Q: What does SevenNet-l3i5 (machine-learned potential) give for K2LiOs2O6 (R-3) (-1.6% uniaxial strain along [0001])?
A: The volume is 14.0 Å³/atom.

Task: estimate the GGA-PBE result for Cu₃TeS₃Cl (R3m, #160) (+1% equibiaxial strain in (11-20)) (remark: doubtful).
Answer: static dielectric constant 13.6

Task: estimate the PBE+U result for RbCaV₃O₉ (P-6c2, #188).
Answer: magnetic moment 0.00 μB/atom

Q: What does GGA-PBEsol give for Cs₂Ag₄Cl₄IBr (Pm, #6) (-2.4% [001] uniaxial strain, lateral dimensions fixed)?
A: The calculated band gap is 2.05 eV.

Q: What does GGA-PBEsol give for w-boron nitride (P6₃mc, #186) (+2% equibiaxial strain in (11-20), other strain components zero) (remark: without LO-TO splitting)?
A: The highest zone-center phonon is 1088 cm-1.
Experiment gives unstrained BN (hexagonal, P63/mmc) a highest zone-centre phonon of 1370 cm⁻¹ (Lorentz oscillator parameters from literature infrared data).

Q: What does MACE-MPA-0 (machine-learned potential) give for TiNbSi₄ (F222, #22)?
A: The bulk modulus is 183 GPa.

Q: What does LDA give for Al₂NP (P-6m2, #187)?
A: The volume is 15.8 Å³/atom.

Q: What does r²SCAN give for GeSi₆C₇ (R3m, #160)?
A: The hole mass (harmonic mean over directions) is 0.584 m_e.

Task: estimate the PET-MAD-S 1.6 (machine-learned potential) result for Zn₃InAlO₆ (R3m, #160) (+2% [0001] uniaxial strain, lateral dimensions fixed).
Answer: lowest optical phonon at the zone centre (negative if imaginary) 56.81 cm⁻¹

Task: estimate the GGA-PBE result for LuCoMnO₄ (R3m, #160) (-4.5% equibiaxial strain in (0001), other strain components zero).
Answer: density of states within about 0.2 eV of the Fermi level 0.216 states/eV per atom, largest spin moment on one atom 3.378 μB and mean in-plane stress, positive in tension -19.02 GPa

Task: estimate the GGA-PBEsol result for VWC2 (Pmm2) (-1.5% biaxial strain in the (001) plane).
Answer: calculated band gap 0.00 eV

Q: What does rigid-ion Morse (force field) give for MgZnO₂ (R3m, #160) (+2.4% equibiaxial strain in (0001))?
A: The volume is 12.2 Å³/atom.

Q: What does PET-OMAD-S+D3(BJ) (machine-learned potential) give for HgZnSeTe (R3m) (+1% uniaxial strain along [11-20])?
A: The energy relative to the unstrained cell is 0.381 meV/atom and the uniaxial stress, positive in tension is 0.460 GPa.

Q: What does GGA-PBEsol give for VPtSi (F-43m, #216)?
A: The lowest optical phonon at the zone centre (negative if imaginary) is 252.3 cm⁻¹.

Task: estimate the revPBE result for SnHfO₄ (Cmmm, #65).
Answer: calculated band gap 2.24 eV

Q: What does LDA give for NaTlCl₃ (Fm-3m, #225)?
A: The lowest optical phonon at the zone centre (negative if imaginary) is -98.21 cm⁻¹.

Task: estimate the r²SCAN result for Au₉InSn₂ (P2, #3) (+3.6% equibiaxial strain in (001)).
Answer: lattice constant a 5.927 Å, lattice constant b 5.374 Å, lattice constant c 7.288 Å, density 15.32 g/cm³, mean distance to the nearest neighbour 2.870 Å and shortest distance from In to its first shell of neighbours 2.892 Å

Task: estimate the MACE-MPA-0 (machine-learned potential) result for MnTe2 (Pa-3) (-1.5% biaxial strain in the (110) plane).
Answer: volume 24.3 Å³/atom
Measurements on unstrained MnTe2 (Pa-3) find a volume of 27.89 Å³/atom (diffraction).

Task: estimate the HSE03 result for Cu₂BrI (P3m1, #156) (with the lattice vectors of Cu₂ClI).
Answer: calculated smallest direct gap 2.025 eV

Q: What does GGA-PBEsol give for a freestanding sheet of BiSbSeTe₂ (+4% equibiaxial in-plane strain) (remark: doubtful)?
A: The ionization potential is 5.39 eV.

Q: What does GGA-PBE give for Mg₂CdZnSe₄ (Pm, #6)?
A: The static dielectric constant is 9.0.

Q: What does revPBE+D3(BJ) give for Cd₃ZnS₄ (Cm, #8)?
A: The calculated smallest direct gap is 1.336 eV.

Task: estimate the GGA-PBEsol result for VWO4 (Cmmm) (on the lattice of NbWO4) (remark: doubtful).
Answer: largest spin moment on one atom 1.340 μB

Task: estimate the LDA result for tetragonal zirconium trialuminide (remark: doubtful: it includes the strain energy of another functional's geometry).
Answer: formation energy -0.52 eV/atom
As measured, it has a formation enthalpy of -196 kJ/mol (Knudsen effusion).